According to r²SCAN, HfTaGe (space group P4/nmm) has a net magnetic moment μ of 0.00 μB per atom.

At the r²SCAN level, orthorhombic NbAg2SbO6 (space group Imma) shows a net magnetic moment μ of 0.00 μB per atom.

At the r²SCAN level, CoRhO(PO4) (space group C2/c) shows a heat of formation of -1.61 eV atom⁻¹.

At the r2SCANh level, CaMg2N2 (space group P-3m1) shows a calculated electronic band gap of 3.42 eV. When CaMg2N2 (P-3m1) is measured, the band gap is 3.25 eV (powder, optical reflectance).

According to r2SCAN+rVV10, hexagonal yttrium oxide hydroxide (YO(OH)) (space group P6_3mc) has a heat of formation of -2.74 eV atom⁻¹.

At the r²SCAN level, orthorhombic Rh2ThB2 (space group Fddd) shows a bulk modulus B0 of 198 GPa.

At the r²SCAN level, Zr5Ir3 (space group P63/mcm) shows a mass per unit volume of 11.11 g/cm3, a decomposition energy (negative if stable) of 11 meV per atom and a DOS at the Fermi level of 0.86 per eV per atom.

According to r2SCAN+rVV10, rhombohedral Bi8Mg8Gd3 (space group R-3m) has a mass per unit volume of 7.08 g/cm3, a decomposition energy (negative if stable) of 9 meV per atom, a cohesive energy per atom of 3.06 eV atom⁻¹ and a DOS at the Fermi level of 0.18 per eV per atom.

At the HSEsol level, tetragonal PbSrCs2I6 (space group P4/mmm) shows a cell volume per atom of 50.3 Å^3/atom.

According to r²SCAN, K3FeO3 (space group C2/m) has a mass per unit volume of 2.96 g/cm3 and a cohesive energy per atom of 3.87 eV atom⁻¹.

At the r²SCAN level, Ca3Gd2Nb5N10 (space group R-3m) shows a cell volume per atom of 12.3 Å^3/atom.

According to r2SCAN+rVV10, orthorhombic Au4CsSb2 (space group Pbam) has a cell volume per atom of 27.0 Å^3/atom.

At the r²SCAN level, RbCu3O2 (space group P-3m1) shows a calculated band gap volume deformation potential of -0.72 eV, a pressure derivative of the band gap of 38.4 meV per GPa and a calculated dE_g^dir/d ln V of -0.98 eV.

According to r²SCAN, TlTi2F7 (space group I4/mmm) has a site magnetic moment (max.) of 0.64 μ_B, a magnetization of 0.00 T and an energy gain of the FM state over the most stable alternative spin configuration of -20 meV per magnetic atom.

According to r2SCAN+U+rVV10, orthorhombic MnNa2Cl4 (space group Pbam) (remark: the magnetic order is undecided) has a site magnetic moment (max.) of 4.48 μ_B, a magnetization of 0.00 T and an energy gain of the FM state over the most stable alternative spin configuration of 0.0 meV per magnetic atom.

According to r²SCAN, rhombohedral GaBa3SiH5 (space group R3m) has a net magnetic moment μ of 0.00 μB per atom.

At the PBE level, W2IrB (space group Cmcm) shows a net magnetic moment μ of 0.00 μB per atom.

At the r²SCAN level, HgTcF6 (space group P4/m) shows a heat of formation of -2.07 eV atom⁻¹.

According to r²SCAN, hexagonal AgSb (space group P6_3/mmc) has a cell volume per atom of 23.8 Å^3/atom.

At the r2SCAN+rVV10 level, BaBeSi2Te6 (space group P1) shows a cell volume per atom of 31.5 Å^3/atom.

At the AMSET in r2SCAN with spin-orbit coupling level, inverse perovskite Sr3SbN (temperature: 300, carriers: holes, doping: 19) shows an AMSET-calculated hole mobility μh at room temperature of 51 cm2/V·s, a Seebeck coefficient calculated with AMSET at room temperature and a hole concentration of 10¹⁹ cm⁻³ of 187 μV K⁻¹ and an AMSET-calculated p-type power factor maximized over carrier concentration at room temperature of 8.3 μW/(cm K²).

According to HSE06, monoclinic barium sulphate (BaSO4) (space group P2_1/c) has a cell volume per atom of 15.4 Å^3/atom. When BaSO4 (Pnma) is measured, the volume is 14.44 Å³/atom (diffraction).

At the HSE06 level, triclinic LiNaC2O4 (space group P1) shows a heat of formation of -1.60 eV atom⁻¹.

At the HSE06 level, rhombohedral MoFe3Li4O8 (space group R3m) shows a calculated lowest direct bandgap of 1.93 eV and a mass per unit volume of 4.80 g/cm3.